We ran PBE on CaVS3 in P4mm (AFM, alternating (100) planes) (remark: doubtful) and found that its energy relative to the ferromagnetic start is -138.9 meV per V atom. In experiments on AlRu (Pm-3m), the volume is 13.39 Å³/atom (diffraction). When B2 AlRu is calculated with MACE-MPA-0 (machine-learned potential), the volume is 14 Å³ per atom. We ran PBE on MoRu in R-3m and found that its resistivity times mean free path, ρλ (in the basal plane) is 4.244 10⁻¹⁶ Ω m² and its resistivity times mean free path, ρλ (along c) is 6.363 10⁻¹⁶ Ω m². We ran SevenNet-0 (machine-learned potential) on CoPb3S4 in Cmmm (remark: not the ground state) and found that its lowest optical phonon at the zone centre (negative if imaginary) is -129.5 cm⁻¹. When ZrTi3O8 in C222 (+2.4% biaxial strain in the (010) plane, other dimensions held) is calculated with r2SCAN, the energy relative to the unstrained cell is 20.13 meV/atom and the mean in-plane stress, positive in tension is 10.39 GPa. We ran PBE+D3(BJ) on InGaAlP3 in Imm2 and found that its volume is 22 Å³ per atom. We ran PBE on MgCd2Zn2O5 in C2/m and found that its volume is 12 Å³ per atom. We ran PBE on PtCdPb in P4/nmm and found that its density is 11.67 g/cm³ and its mean distance to the nearest neighbour is 2.870 Å. We ran vdW-DF-cx on MgCu2-type CaAl2 (external pressure of 1.5 GPa) and found that its calculated band gap is 0.0 eV. We ran LDA on Ga2CS in P3m1 and found that its volume is 15 Å³ per atom. When tetragonal ZrOS in P4/nmm (-3.6% biaxial strain parallel to (110)) is calculated with PBEsol, the hole mass (harmonic mean over directions) is 0.485 m_e, the energy relative to the unstrained cell is 43.11 meV/atom and the mean in-plane stress, positive in tension is -15.04 GPa. When delta-MoN in P63mc is calculated with optB86b-vdW, the density of states within about 0.4 eV of the Fermi level is 0.390 states/eV per atom. We ran PBE0 on CdHgSTe in P3m1 and found that its calculated band gap is 0.5 eV. When ordered Ta0.25Nb0.75P in C2 is calculated with r2SCAN, the volume is 16 Å³ per atom. When Na5MnF8 in C2/m is calculated with r2SCAN, the largest spin moment on one atom is 3.750 μB. We ran LDA on ordered SnSe0.5Te0.5 in Amm2 (+1.5% biaxial strain parallel to (001)) and found that its energy relative to the unstrained cell is 5.011 meV/atom and its mean in-plane stress, positive in tension is 1.873 GPa.